Calculated properties

r2SCAN+SOC run on WCr2PtP in P4/mmm finished: net magnetic moment μ = 0.00 μB per atom
r2SCAN run on FeIr2Rh in I-4m2 finished: net magnetic moment μ = 0.91 μB per atom
vdW-DF-cx run on Ni6GaSi in P4/mmm, #123 finished: net magnetic moment μ = 0.06 μB per atom
HSE06 run on ScVNO in P4/mmm, on the lattice of LuVNO finished: net magnetic moment μ = 0.00 μB per atom
BEEF-vdW run on InFe5 in Cmmm, #65 finished: net magnetic moment μ = 1.97 μB per atom
SCAN+rVV10 run on Co5FeCr6 in Immm, #71 finished: net magnetic moment μ = 1.46 μB per atom
r2SCAN run on BaSrTiRuO6 in F-43m, +4.5% uniaxial strain along [111], other dimensions held finished: net magnetic moment μ = 0.20 μB per atom
r2SCAN run on Cu6Ti2HfMg3 in Cmmm, #65 finished: net magnetic moment μ = 0.14 μB per atom
PBEsol run on NiPd6 in C2/m, #12 finished: net magnetic moment μ = 0.40 μB per atom
HSE06 run on Ga3Al3Mn2 in C222, #21, under biaxial strain of +1.2% in the (001) plane finished: net magnetic moment μ = 0.92 μB per atom
PBEsol+SOC run on YMn2O6 in P-31m finished: net magnetic moment μ = 0.56 μB per atom
SOGGA run on InCoMn2 in F-43m, #216 (remark: doubtful) finished: net magnetic moment μ = 0.49 μB per atom [measured: saturation moment per atom = 0.475 μB (polycrystal, 5 K, SQUID)]
LDA run on Pt2SnVS8 in P3m1, #156 finished: net magnetic moment μ = 0.09 μB per atom
HSE06 run on NiAs-type chromium monosulfide, in the unit cell of TiS finished: net magnetic moment μ = 1.95 μB per atom
PBEsol+SOC run on CsCl-type uranium monobismuthide finished: net magnetic moment μ = 1.34 μB per atom
MS-B86bl run on Ni2Pd3PtFe2 in Pmmm, #47 finished: net magnetic moment μ = 1.21 μB per atom
LDA run on CoF2 in Pa-3, spins tetrahedral finished: net magnetic moment μ = 0.00 μB per atom
HISS run on SnVO4 in Pmn21, #31 finished: net magnetic moment μ = 0.17 μB per atom
r2SCAN+D3(BJ) run on VHfBr6 in P-31m, #162, ferromagnetic alignment finished: net magnetic moment μ = 0.38 μB per atom
r2SCAN run on ZnPtCoTi in I-4m2, #119 finished: net magnetic moment μ = 0.00 μB per atom
TASK run on C4H12Br4FeP in F-43m, #216, under biaxial strain of +1% in the (001) plane finished: net magnetic moment μ = 0.23 μB per atom
LDA+U run on CuS2C2O6F6 in P-1, #2, under uniaxial strain of -1% in the [010] direction finished: net magnetic moment μ = 0.06 μB per atom
LDA run on Ga5PtU in P4/mmm, #123 (remark: doubtful) finished: net magnetic moment μ = 0.08 μB per atom
PBEsol+U run on BiCu2CeO2Se2 in P4mm, #99 finished: net magnetic moment μ = 0.11 μB per atom